Calculated properties

When tetragonal ordered Ge0.5Si0.5C (P-4m2) (+2% biaxial strain in the (001) plane) is calculated with r²SCAN, the perpendicular strain ε⊥ along the (001) normal is -1.353 %.
When tetragonal Ca1 Co2 Zr2 (I4/mmm) is calculated with PET-OMat-S (machine-learned potential), the Hill shear modulus is 30.55 GPa, the Young's modulus E in the Hill approximation is 81.89 GPa, the elastic stiffness c11 is 126.2 GPa, the elastic stiffness c12 is 79.14 GPa, the elastic stiffness c13 is 65.98 GPa and the elastic stiffness c33 is 103.0 GPa.
When tetragonal Al1 Ir2 Y1 Zr1 (I-4m2) is calculated with AM05, the enthalpy of formation is -0.77 eV per atom.
We ran DFT-LDA on hexagonal FeGe (P6/mmm) (+3% biaxial strain in the (10-10) plane, other dimensions held) and found that its computed bandgap is 0.00 eV. Experiment gives unstrained FeGe (hexagonal kagome (CoSn type), P6/mmm) a band gap of 0 eV (metallic, no gap).
When Na2BeGeSeS3 (P1) is calculated with r²SCAN, the hole effective mass (harmonic mean over directions) is 0.637 m_e, the ω_max(Γ) of the simulation cell is 534.1 1/cm and the mixing energy relative to Na2BeGeSe4 and Na2BeGeS4 in the I-4 structure is 1.301 meV atom⁻¹.
When rhombohedral ordered Ga0.5Al0.5P0.5Sb0.5 (R3m) is calculated with GGA-PBEsol, the hole effective mass (harmonic mean over directions) is 0.147 m_e, the Hill shear modulus is 37.58 GPa, the Young's modulus E in the Hill approximation is 94.83 GPa, the elastic stiffness c11 is 123.9 GPa and the elastic stiffness c12 is 40.91 GPa.
We ran GGA-PBEsol on cubic In1 O1 Sr3 (Pm-3m) and found that its enthalpy of formation is -1.34 eV per atom.
We ran SOGGA11 on hexagonal Mo1 N4 Ti3 (P-6m2) (on the lattice of W3MoN4) and found that its D(E) averaged from about 0.2 eV below to about 0.2 eV above EF is 0.735 states/eV per atom.
When tetragonal LiAlI4 (lithium aluminum iodide) (I-4) (-0.5% biaxial strain in the (100) plane) is calculated with WC, the computed bandgap is 3.54 eV.
We ran HSE on tetragonal Al1 Co1 Pt2 (P4/mmm) and found that its lowest optical phonon frequency at Γ (imaginary shown as negative) is 95.95 1/cm.
We ran GGA-PBEsol on tetragonal Be1 Ge2 Mg1 P4 (I-4) (-1% biaxial strain in the (110) plane) and found that its E_strain is 1.942 meV atom⁻¹ and its mean biaxial stress (tension positive) is -1.599 GPa.
We ran PET-MAD-S 1.6 (machine-learned potential) on monoclinic Ag1 Mg2 Pd2 Sn1 (C2/m) and found that its ω_max(Γ) of the simulation cell is 263.1 1/cm and its mixing energy relative to Mg2Pd3Sn and Mg2Ag3Sn in the P-3m1 structure is 2.336 meV atom⁻¹.
We ran PET-MAD-S 1.6 (machine-learned potential) on cubic Au1 Ti1 Zn2 (F-43m) and found that its enthalpy of formation is -0.28 eV per atom.
When RbAuI2 (P63/mmc) is calculated with HSE, the computed bandgap is 4.16 eV.
When hexagonal Ag3 Al2 Au3 (P-62m) is calculated with GGA-PBEsol, the bulk modulus B0 is 134 GPa.
We ran r²SCAN on Mg2CdHgZnS5 (Cm) and found that its computed lowest direct band-gap energy E_dir is 1.950 eV.
When tetragonal Ca1 Mn1 P2 Rh1 (I-4m2) is calculated with r²SCAN, the atomic volume is 15.4 A^3/atom.
When Sc5Al3N8 (Pmmm) is calculated with GGA-PBEsol, the bulk modulus B0 is 221 GPa.
We ran MACE-MPA-0 (machine-learned potential) on PbTa2O6 (C2/m) and found that its lowest optical phonon frequency at Γ (imaginary shown as negative) is 47.02 1/cm.
When monoclinic Cr1 Fe1 Mn2 Zr2 (C2/m) is calculated with SOGGA (remark: doubtful), the D(E) averaged from about 0.4 eV below to about 0.4 eV above EF is 1.003 states/eV per atom, the spin polarization near the Fermi level is 3.85 %, the largest local spin magnetic moment μ_spin is 1.265 μ_B and the mixing energy relative to Zr2CrMn3 and Zr2CrFe3 in the R-3m structure is -4.833 meV atom⁻¹.
We ran GGA-PBEsol on rhombohedral LaNiO3 and found that its enthalpy of formation is -2.25 eV per atom.
When TaMnCoAl (F-43m) (at 3 GPa) is calculated with GGA-PBEsol, the atomic volume is 12.5 A^3/atom.
When GeSi5 (C2/m) is calculated with MACE-MPA-0 (machine-learned potential), the lowest optical phonon frequency at Γ (imaginary shown as negative) is 92.23 1/cm.
We ran EAM (force field) on WPtNi2 (I-4m2) and found that its elastic stiffness c11 is 132.5 GPa, its elastic stiffness c12 is 249.8 GPa, its elastic stiffness c13 is 185.1 GPa, its elastic stiffness c33 is 296.8 GPa and its elastic stiffness c44 is 76.53 GPa.
When Ca4Se3Te (I4/mmm) is calculated with r²SCAN, the low-frequency dielectric constant is 12.1.
When 1T-ZrTe2 (P-3m1) is calculated with rVV10, the atomic volume is 31.3 A^3/atom.
When orthorhombic C1 N3 V2 W2 (Cmmm) (on the lattice of Ti2V2CN3) is calculated with r²SCAN, the nearest-neighbor distance averaged over all atoms is 2.065 Å and the average distance from the W site to its 6 nearest neighbors is 2.094 Å.
We ran GGA-PBEsol on monoclinic ordered LiIn0.5Al0.5SSe (C2) and found that its hole effective mass (harmonic mean over directions) is 0.603 m_e, its Hill shear modulus is 17.00 GPa, its Young's modulus E in the Hill approximation is 44.60 GPa, its Voigt-Reuss-Hill Poisson ratio ν_VRH is 0.312 and its longitudinal acoustic velocity (polycrystalline average) is 4.227 km/s.
When cubic Na1 O1 Rb1 (F-43m) is calculated with GGA-PBEsol, the average electron effective mass is 0.33 m_e.
When orthorhombic As1 Te3 Y4 (Cmmm) is calculated with r²SCAN (remark: without LO-TO splitting), the highest phonon wavenumber at q = 0 (without LO–TO splitting) is 213 1/cm.
When rhombohedral Bi1 Ga3 In1 P3 (R3m) is calculated with HSE, the D(E) averaged from about 0.2 eV below to about 0.2 eV above EF is 0.253 states/eV per atom.
We ran GGA-PBEsol on rhombohedral Bi2 Ca1 O6 Ti1 (R3) (at 6 GPa) and found that its atomic volume is 13.0 A^3/atom.